[PBEsol] Li2EuGeS4 (space group I-42m): average volume per atom = 19.7 Å³/atom
[revTPSS] copper iron diselenide (space group P-42m): average volume per atom = 20.2 Å³/atom [experiment: CuFeSe2 (P-42c): volume = 21.12 Å³/atom (diffraction)]
[PBE+D3] euclase (BeAlSiO4(OH)): average volume per atom = 8.8 Å³/atom [experiment: volume = 8.67 Å³/atom (diffraction)]
[optB88-vdW] PbCu2O2 (space group C2/c): average volume per atom = 15.5 Å³/atom [experiment: volume = 15.08 Å³/atom (diffraction)]